LDA predicts that cubic BaZrF6 (space group Fm-3m, #225) has a V/N of 23.3 Å^3/atom. When BaZrF6 (Cmme) is measured, the volume is 15.02 Å³/atom (293 K, diffraction).
PBEsol gives Li3LuAs2 (space group C2/m) a V/N of 16.4 Å^3/atom.
SevenNet-0+D3(BJ) (machine-learned potential) gives SiO2 (space group C2) (-0.8% biaxial strain in the (010) plane) a strain-induced change in total energy of 0.451 meV per atom and a mean biaxial stress (tension positive) of -0.585 GPa.
PBEsol gives orthorhombic IrGaS (space group Pmn21, #31) a v_t (polycrystal) of 2.974 km s⁻¹ and a Debye temperature from elastic constants of 390.7 K.